First-principles data

Compound  Space group  Case  measured  Functional  Remark  Result
TaMoN  Cm, #8  -  -  r²SCAN  -  electronic density of states near the Fermi level (within about 0.2 eV) 0.587 states/eV per atom; mean magnitude of the group velocity on the Fermi surface 3.675 10⁵ m/s
Rh3Ga  -  (111) film, about 13 Å thick, with Pt for the outermost Ga  -  r²SCAN  -  electronic density of states near the Fermi level (within about 0.2 eV) 1.067 states/eV per atom
(001)-oriented ZnInGa surface  C2/m, #12  11.9 Å film  -  MVS  doubtful: the run may have ended in a false, metastable or unconverged electronic or spin state  electronic density of states near the Fermi level (within about 0.2 eV) 0.362 states/eV per atom
Mn3Ir  Pm-3m, #221  -  Mn3Ir (L12 (AuCu3 type), Pm-3m): ordered moment 2.6 μB (for Mn)  r²SCAN  -  electronic density of states near the Fermi level (within about 0.2 eV) 0.947 states/eV per atom; near-E_F spin polarization -26.89 %; largest atomic spin magnetic moment 4.054 μB
(010)-oriented Pd5Ag surface  Cmmm, #65  17.6 Å film  -  vdW-DF3-opt2  doubtful  electronic density of states near the Fermi level (within about 0.2 eV) 1.507 states/eV per atom
(010)-oriented Ti6VRh5 surface  Cmmm, #65  6.4 Å film  -  HSE  doubtful  electronic density of states near the Fermi level (within about 0.2 eV) 0.627 states/eV per atom
GeSeTe  Pmm2, #25  -  -  r2SCAN+D3(BJ)  -  electronic density of states near the Fermi level (within about 0.2 eV) 0.275 states/eV per atom; mean magnitude of the group velocity on the Fermi surface 4.996 10⁵ m/s
(110)-oriented L21 TiFe2Al surface  -  6.1 Å film  -  GGA-PBEsol  -  electronic density of states near the Fermi level (within about 0.2 eV) 1.128 states/eV per atom; near-E_F spin polarization -34.52 %; largest atomic spin magnetic moment 1.467 μB
Mn2Ga2Se5  P-3m1, #164  sheet, 1 layer  -  r2SCAN+rVV10  not the ground state  electronic density of states near the Fermi level (within about 0.2 eV) 0.053 states/eV per atom; largest atomic spin magnetic moment 4.524 μB
Ti3Mo3Ge2Si  P-62m, #189  -  -  HSE  -  electronic density of states near the Fermi level (within about 0.2 eV) 0.556 states/eV per atom
U2Pd2Sn  P4/mbm, #127  -  ordered moment 1.89 μB (for U)  r²SCAN  -  electronic density of states near the Fermi level (within about 0.2 eV) 1.129 states/eV per atom; near-E_F spin polarization 42.57 %; largest atomic spin magnetic moment 2.375 μB
Ta8Nb  I4/mmm, #139  -  -  r2SCAN+SOC  -  electronic density of states near the Fermi level (within about 0.2 eV) 1.350 states/eV per atom
(110)-oriented PtPd2Cu surface  Cmcm, #63  10.8 Å film  -  GGA-PBEsol  doubtful  electronic density of states near the Fermi level (within about 0.2 eV) 1.421 states/eV per atom
(110)-oriented Ti2NbPd surface  P4/mmm, #123  9.0 Å film  -  r²SCAN  -  electronic density of states near the Fermi level (within about 0.2 eV) 1.265 states/eV per atom
(0001)-oriented Pt3Te8 surface  R-3, #148  10.8 Å film  -  rVV10  -  electronic density of states near the Fermi level (within about 0.2 eV) 0.439 states/eV per atom
TiTa2W8  -  (001) film, about 14 Å thick (on the ordered crystal's own axes), with Nb for the outermost W  -  GGA-PBEsol  -  electronic density of states near the Fermi level (within about 0.2 eV) 0.752 states/eV per atom
(001)-oriented NbWB surface  Cmcm, #63  4.7 Å film  -  GGA-PBEsol  -  electronic density of states near the Fermi level (within about 0.2 eV) 0.486 states/eV per atom
(010)-oriented FeCoPt2 surface  Cm, #8  6.7 Å film  -  HSE  -  electronic density of states near the Fermi level (within about 0.2 eV) 0.258 states/eV per atom; near-E_F spin polarization -6.70 %; largest atomic spin magnetic moment 3.501 μB
Ni2AuInSb  P3m1  -  -  GGA-PBEsol  -  electronic density of states near the Fermi level (within about 0.2 eV) 0.407 states/eV per atom; G_H 45.02 GPa; polycrystalline Young's modulus (Hill) 121.2 GPa; C11 194.8 GPa; C12 121.0 GPa; C13 86.81 GPa
Ti2GaC MAX phase  -  -  -  r2SCAN+SOC  -  electronic density of states near the Fermi level (within about 0.2 eV) 0.331 states/eV per atom
Au4Cu  I4/mmm  (110) surface, 8.1 Å film  -  rev-vdW-DF2  -  electronic density of states near the Fermi level (within about 0.2 eV) 0.319 states/eV per atom
Ag3Cu  P4/nmm  (100) surface, 8.5 Å film  -  mBEEF  doubtful  electronic density of states near the Fermi level (within about 0.2 eV) 0.349 states/eV per atom
Hf3Te2  I4/mmm, #139  sheet, 1 layer  -  r2SCAN+rVV10  -  electronic density of states near the Fermi level (within about 0.2 eV) 0.393 states/eV per atom
RhIn2  Fm-3m  -  -  GGA-PBEsol  -  electronic density of states near the Fermi level (within about 0.2 eV) 0.514 states/eV per atom; mean magnitude of the group velocity on the Fermi surface 8.493 10⁵ m/s